CsCl-type RhIn (space group Pm-3m, cubic) | LDA | mean atomic volume 16 A^3/atom; vs measured: volume 16.32 Å³/atom (diffraction)
tetragonal thorium diarsenide | r2SCAN+SOC | mean atomic volume 24 A^3/atom; vs measured: volume 23.86 Å³/atom (diffraction)
Ge3Si3N8 (space group Pm), -2% uniaxial strain along [001] | PBEsol | mean atomic volume 11 A^3/atom
TiMo2 (space group Fmmm, orthorhombic), under biaxial strain of +0.5% in the (010) plane | EAM (force field) | mean atomic volume 16 A^3/atom
TiZr2O6 (space group Immm, orthorhombic) | MACE-MPA-0 (machine-learned potential) | mean atomic volume 11 A^3/atom
HfZrO4 (space group P21/m), -1% biaxial strain in the (010) plane | PET-MAD-S 1.6 (machine-learned potential) | mean atomic volume 11 A^3/atom
antifluorite magnesium stannide (space group Fm-3m, cubic), 6 GPa | WC | mean atomic volume 23 A^3/atom; vs measured: Mg2Sn (Fm-3m) at ambient pressure: volume 25.73 Å³/atom (diffraction)
ScInN2 (space group Pmmn) | PBE | mean atomic volume 12 A^3/atom
B20 ruthenium monosilicide, 4.5 GPa | r2SCAN | mean atomic volume 13 A^3/atom
BaBiO2Cl (space group Cmcm) | MACE-MPA-0 (machine-learned potential) | mean atomic volume 24 A^3/atom
ordered Ta0.5Nb0.5N (space group C2/m, monoclinic), -0.8% uniaxial deformation along [100] | r2SCAN | mean atomic volume 11 A^3/atom
rock-salt hafnium nitride | r2SCAN (remark: doubtful: two programs disagree under PBEsol) | mean atomic volume 11 A^3/atom; vs measured: volume 11.53 Å³/atom (diffraction)
wurtzite beryllium oxide (space group P6_3mc, hexagonal), under biaxial strain of +1.6% in the (10-10) plane | revPBE+D3(BJ) | mean atomic volume 7 A^3/atom; vs measured: unstrained BeO (P63mc): volume 6.90 Å³/atom (diffraction)
TiNiSi4 (space group R-3m, rhombohedral), -3% uniaxial deformation along [1-100] | SevenNet-0 (machine-learned potential) | mean atomic volume 15 A^3/atom
ordered AlP0.25As0.75 (space group Pmm2, orthorhombic) | PBEsol | mean atomic volume 22 A^3/atom
zinc-blende lithium iodide | PBEsol | mean atomic volume 32 A^3/atom; vs measured: LiI (Fm-3m): volume 27.00 Å³/atom (diffraction)